{"compound": "TlCdCl3", "space_group": "Pnma", "method": "r2SCAN", "net spin moment [μB per atom]": 0.00}
{"compound": "MnO7P2", "space_group": "P21", "method": "r2SCAN", "computed band gap E_g [eV]": 2.07}
{"compound": "MnFeO3", "space_group": "C2", "method": "PBE, unrelaxed", "mean altermagnetic band splitting calculated with PBE [eV]": 0.050, "maximal altermagnetic spin-splitting energy at the GGA-PBE level [eV]": 0.34, "max. site magmom (PBE) [μ_B]": 3.40}
{"compound": "HfMnP", "space_group": "Pnma", "method": "r2SCAN", "volume [Å3/atom]": 14.3}
{"compound": "Tl2CN2", "space_group": "C2/m", "method": "r2SCAN", "ρ [g/cm3]": 6.57, "formation energy with respect to competing phases [meV atom⁻¹]": 81, "atomization energy per atom [eV atom⁻¹]": 4.20}
{"compound": "RuSb2Te", "space_group": "P-1", "method": "r2SCAN+rVV10", "net spin moment [μB per atom]": 0.00}
{"compound": "CsF3Ru", "space_group": "Pm-3m", "method": "r2SCAN", "volume [Å3/atom]": 15.7}
{"compound": "HgPd2Sn3", "space_group": "R3m", "method": "r2SCAN", "ρ [g/cm3]": 9.54, "atomization energy per atom [eV atom⁻¹]": 3.37, "N(E_F) [per eV per atom]": 0.339}
{"compound": "CsMgSb", "space_group": "P4/nmm", "method": "r2SCAN", "shear modulus μ [GPa]": 12, "elastic modulus [GPa]": 31}
{"compound": "sodium monouranate", "space_group": "Cmmm", "method": "r2SCAN", "ion-clamped dielectric constant (r²SCAN)": 3.08}
{"compound": "manganese(II) niobate", "space_group": "P42/mnm", "method": "r2SCAN", "volume [Å3/atom]": 11.7, "measured": "MnNb2O6 (Pbcn): volume 11.73 Å³/atom (diffraction)"}
{"compound": "N2RbU", "space_group": "Imma", "method": "r2SCAN", "maximum atomic magnetic moment μ_max [μ_B]": 0.67, "saturation magnetic polarisation J_s [T]": 0.00, "energetic preference for ferromagnetism over the lowest-lying alternative ordering [meV per magnetic atom]": -18}
{"compound": "B4LuMn", "space_group": "Cmmm", "method": "r2SCAN", "ρ [g/cm3]": 8.19, "formation energy with respect to competing phases [meV atom⁻¹]": -92, "atomization energy per atom [eV atom⁻¹]": 6.08, "N(E_F) [per eV per atom]": 0.28}
{"compound": "AuInTi", "space_group": "P-62m", "method": "r2SCAN", "ρ [g/cm3]": 10.59, "formation energy with respect to competing phases [meV atom⁻¹]": 73, "atomization energy per atom [eV atom⁻¹]": 3.81, "N(E_F) [per eV per atom]": 0.77}
{"compound": "CdO3V", "space_group": "Pnma", "method": "PBE", "ρ [g/cm3]": 5.02, "formation energy with respect to competing phases [meV atom⁻¹]": 54, "atomization energy per atom [eV atom⁻¹]": 4.97}
{"compound": "CNb2Zn", "space_group": "P63/mmc", "method": "r2SCAN", "net spin moment [μB per atom]": 0.00}
{"compound": "CaCoH5Sr", "space_group": "Imm2", "method": "r2SCAN", "net spin moment [μB per atom]": 0.00}
{"compound": "GaLi2O4V", "space_group": "I-4m2", "method": "r2SCAN", "volume [Å3/atom]": 8.7}
{"compound": "AsCuNa2", "space_group": "Cmcm", "method": "r2SCAN+rVV10", "E_f [eV atom⁻¹]": -0.45}
{"compound": "Mo3O8", "space_group": "Cmmm", "method": "r2SCAN+U", "remark": "the magnetic order is undecided", "maximum atomic magnetic moment μ_max [μ_B]": 0.56, "saturation magnetic polarisation J_s [T]": 0.06, "magnitude of the spin polarization at the Fermi level [%]": 8, "energetic preference for ferromagnetism over the lowest-lying alternative ordering [meV per magnetic atom]": 29}
{"compound": "Ag2HfTe4Zn", "space_group": "P-42m", "method": "r2SCAN+rVV10", "volume [Å3/atom]": 31.4}
{"compound": "F14Pt2Xe3", "space_group": "P-1", "method": "r2SCAN+D4", "E_f [eV atom⁻¹]": -1.06}
{"compound": "AlCRb", "space_group": "C2/m", "method": "HSE06", "computed band gap E_g [eV]": 1.33}
{"compound": "LuGaO2", "space_group": "P63/mmc", "method": "HSE06", "computed minimum direct energy gap [eV]": 2.23}
{"compound": "Co3SiY", "space_group": "P4mm", "method": "r2SCAN", "maximum atomic magnetic moment μ_max [μ_B]": 1.74, "saturation magnetic polarisation J_s [T]": 0.00, "magnitude of the spin polarization at the Fermi level [%]": 0.0, "energetic preference for ferromagnetism over the lowest-lying alternative ordering [meV per magnetic atom]": -56}
{"compound": "GaNiTi", "space_group": "P63/mmc", "method": "r2SCAN", "remark": "the magnetic order is undecided", "maximum atomic magnetic moment μ_max [μ_B]": 0.46, "saturation magnetic polarisation J_s [T]": 0.16, "magnitude of the spin polarization at the Fermi level [%]": 1, "energetic preference for ferromagnetism over the lowest-lying alternative ordering [meV per magnetic atom]": 0.0}
{"compound": "Gd7Tl3C2", "space_group": "Cmmm", "method": "r2SCAN", "shear modulus μ [GPa]": 44, "elastic modulus [GPa]": 108}
{"compound": "MoN", "space_group": "R-3m", "method": "r2SCAN", "E_f [eV atom⁻¹]": -0.41, "measured": "MoN (phase not stated): formation enthalpy -17 kcal/mol"}
{"compound": "Au3BiI6", "space_group": "R3", "method": "r2SCAN+rVV10", "ρ [g/cm3]": 7.03, "formation energy with respect to competing phases [meV atom⁻¹]": 38, "atomization energy per atom [eV atom⁻¹]": 2.46}
{"compound": "Li2Cu2HfS4", "space_group": "R-3m", "method": "r2SCAN", "net spin moment [μB per atom]": 0.00}
{"compound": "Lu5Rh3", "space_group": "P63/mcm", "method": "r2SCAN", "remark": "the magnetic order is undecided", "maximum atomic magnetic moment μ_max [μ_B]": 0.03, "saturation magnetic polarisation J_s [T]": 0.04, "magnitude of the spin polarization at the Fermi level [%]": 10, "energetic preference for ferromagnetism over the lowest-lying alternative ordering [meV per magnetic atom]": 1}
{"compound": "MnS3Zn2", "space_group": "I-4m2", "method": "r2SCAN", "maximum atomic magnetic moment μ_max [μ_B]": 4.12, "saturation magnetic polarisation J_s [T]": 0.00, "energetic preference for ferromagnetism over the lowest-lying alternative ordering [meV per magnetic atom]": -122}